Computed values

We ran PET-MAD-S 1.6 (machine-learned potential) on the (010) surface of TiSi (Cmmm) (6.1 Å film) and found that its γ<sub>surf</sub> is 1.29 J m⁻².
We ran DFT (LDA) on the (010) facet of SiGe (#38) (H-capped slab of thickness 13.9 Å) and found that its VBM depth below vacuum is 4.52 eV.
When rhodium incorporated on the palladium sublattice (Rh<sub>Pd</sub>) in pyrite-type PdSe<sub>2</sub> (1 out of 8) is calculated with WC (remark: doubtful: it includes the strain energy of another functional's geometry), the substitution energy E<sub>sub</sub> is -0.45 eV.
When a sheet of Sn2SSe is calculated with DFT-PBEsol, the VBM depth below vacuum is 4.29 eV.
When a neutral silicon-on-nickel antisite (Si<sub>Ni</sub>) (site 1 of 3) in nickel iridium silicide (Ni<sub>3</sub>IrSi<sub>4</sub>) (#6) (32-atom supercell) is calculated with DFT-PBE, the density of electronic states g(E) within roughly 0.4 eV on either side of the Fermi level is 0.307 states/eV per atom.
We ran PET-OMAD-S+D3(BJ) (machine-learned potential) on Zn3SSeTe (P3m1) and found that its volume is 22.3 A^3/atom.
When cesium lanthanum silicide (CsLaSi<sub>4</sub>) (#20) is calculated with DFT-PBEsol, the volume is 23.9 A^3/atom.
When silicon incorporated on the phosphorus sublattice (Si<sub>P</sub>) (site 4 of 4) in In<sub>3</sub>Ga<sub>2</sub>P<sub>4</sub>As (#160) (doped with 8.33% silicon) is calculated with PW91, the computed maximum gap around the Fermi energy is 0.664 eV and the computed HOMO-LUMO gap is 0.000 eV.
We ran revPBE on the (010) surface of TiGeO4 (Cmmm) (16.3 Å film) and found that its computed band gap is 1.09 eV.
When a two-dimensional (2D) nanosheet of orpiment (As<sub>2</sub>S<sub>3</sub>) (layer count 2) is calculated with r²SCAN+D3(BJ), the VBM depth below vacuum is 6.11 eV.
When zirconium titanium nitride (ZrTi<sub>2</sub>N<sub>3</sub>) (#139) is calculated with optB88-vdW, the density of electronic states g(E) within roughly 0.4 eV on either side of the Fermi level is 0.400 states/eV per atom.
We ran DFT-PBE on the (11-20) facet of yttrium aluminum oxide (YAlO<sub>3</sub>) (#167) (t<sub>film</sub> = 10.6 Å) and found that its VBM depth below vacuum is 6.45 eV.
We ran optB88-vdW on the W-Mo compound W<sub>5</sub>Mo<sub>2</sub> (#12) and found that its density of electronic states g(E) within roughly 0.2 eV on either side of the Fermi level is 0.528 states/eV per atom.
We ran LAK on germanium incorporated on the indium sublattice (Ge<sub>In</sub>) (site 3 of 5) in In<sub>5</sub>AlN<sub>2</sub>Sb<sub>4</sub> (#6) (doped with 20% germanium) and found that its density of electronic states g(E) within roughly 0.4 eV on either side of the Fermi level is 0.222 states/eV per atom.
We ran DFT (LDA) on the (100) facet of Na<sub>4</sub>ZrCO<sub>6</sub> (#5) (t<sub>film</sub> = 4.7 Å) (remark: doubtful: it includes the strain energy of another functional's geometry) and found that its γ<sub>surf</sub> is 0.58 J m⁻².
When a two-dimensional (2D) nanosheet of Sb<sub>3</sub>GaSe<sub>3</sub>STe<sub>2</sub> is calculated with DFT (LDA) (remark: doubtful), the VBM depth below vacuum is 5.11 eV.
When the (11-20) facet of Al<sub>2</sub>CS (#166) (t<sub>film</sub> = 8.0 Å) is calculated with DFT-PBE, the WF is 4.78 eV.
We ran rev-vdW-DF2 on a sheet of BaSnF4 (P4/nmm) (1 layer) and found that its energy of cleavage is 0.23 J m⁻².
We ran r²SCAN+SOC on the (111) facet of Th-Tl compound ThTl<sub>3</sub> (#221) (t<sub>film</sub> = 5.5 Å) and found that its density of electronic states g(E) within roughly 0.2 eV on either side of the Fermi level is 0.823 states/eV per atom.
When the (100) facet of silver antimonide (Ag<sub>3</sub>Sb) (#59) (t<sub>film</sub> = 7.2 Å) is calculated with DFT-PBE (remark: doubtful: it includes the strain energy of another functional's geometry), the γ<sub>surf</sub> is 0.42 J m⁻².
We ran DFT-r2SCAN on silver incorporated on the zinc sublattice (Ag<sub>Zn</sub>) in Li-Pd-Zn-Sn compound Li<sub>2</sub>Pd<sub>4</sub>ZnSn (#166) (1 out of 4) and found that its density of electronic states g(E) within roughly 0.4 eV on either side of the Fermi level is 0.347 states/eV per atom.
When zinc-blende GaP (F-43m) is calculated with DFT-PBEsol, the volume is 20.6 A^3/atom. Measurements on it find a volume of 20.24 Å³/atom (diffraction).
When rhombohedral Bi2Se3 (R-3m) is calculated with rSCAN (remark: doubtful: it includes the strain energy of another functional's geometry), the ΔE<sub>f</sub> is -0.41 eV/atom. Experiment gives it a formation enthalpy of -140.2 kJ/mol (298 K).
When Bi<sub>2</sub>Sb<sub>2</sub>Se<sub>3</sub>Te<sub>3</sub> (#8) is calculated with PET-MAD-S 1.6 (machine-learned potential), the G<sub>Hill</sub> is 11.40 GPa and the Young's modulus (Voigt–Reuss–Hill average) is 28.27 GPa.
We ran RPBE on the (11-20) facet of L11 NiCu (t<sub>film</sub> = 7.4 Å) (remark: doubtful: it includes the strain energy of another functional's geometry) and found that its γ<sub>surf</sub> is 2.15 J m⁻².
When titanium hafnium vanadium oxide (Ti<sub>2</sub>HfVO<sub>8</sub>) (#6) is calculated with PBE+U (remark: doubtful: it includes the strain energy of another functional's geometry), the TiVO<sub>4</sub>–TiHfO<sub>4</sub> mixing energy (Pmn21 endmembers as reference) is 3.031 meV per atom.
When a neutral copper vacancy (V<sub>Cu</sub>) (7-fold site) in copper selenide (Cu<sub>3</sub>Se<sub>2</sub>) (#8) (30-atom supercell) is calculated with DFT-PBE (remark: doubtful), the density of electronic states g(E) within roughly 0.4 eV on either side of the Fermi level is 0.628 states/eV per atom.
We ran revPBE on the (001) facet of C54 TiGe<sub>2</sub> (#70) (t<sub>film</sub> = 4.4 Å) and found that its density of electronic states g(E) within roughly 0.2 eV on either side of the Fermi level is 0.579 states/eV per atom.
When In<sub>3</sub>Al<sub>3</sub>P<sub>3</sub>SbAs<sub>2</sub> (#157) is calculated with DFT-PBE, the volume is 25.8 A^3/atom.
When niobium incorporated on the ruthenium sublattice (Nb<sub>Ru</sub>) in zirconium ruthenium oxide (ZrRuO<sub>4</sub>) (#65) (1 out of 4) is calculated with DFT-PBE, the computed HOMO-LUMO gap is 0.000 eV.
When the (010) surface of AgCuS (Cmcm) (13.4 Å film) is calculated with DFT-PBEsol, the computed lowest direct band-gap energy E<sub>dir</sub> is 0.673 eV. Experimentally, bulk AgCuS (room-temperature orthorhombic (beta), Cmc21) has a band gap of 1.25 eV (powder, 300 K, diffuse reflectance).
When the (11-20) facet of magnesium zinc selenide (MgZnSe<sub>2</sub>) (#160) (t<sub>film</sub> = 6.2 Å) is calculated with SevenNet-0 (machine-learned potential), the γ<sub>surf</sub> is 0.43 J m⁻².